DFT results

## GaAlIn2NAs3 in Pmm2
PET-OMAD-S (machine-learned potential) results
V/N: 22 Å³ per atom

## gallium aluminum nitride (GaAl2N3) in P3m1, -3% uniaxial strain along [0001]
MACE-MPA-0 (machine-learned potential) results
V/N: 11 Å³ per atom

## Zr2TiNb6 in Fmmm
PBEsol results
V/N: 18 Å³ per atom

## CaZnSn in P63mc, at 0.5 GPa
PET-MAD-S 1.6 (machine-learned potential) results
V/N: 23 Å³ per atom
observed: CaZnSn (P63mc) at ambient pressure: volume 23.86 Å³/atom (diffraction)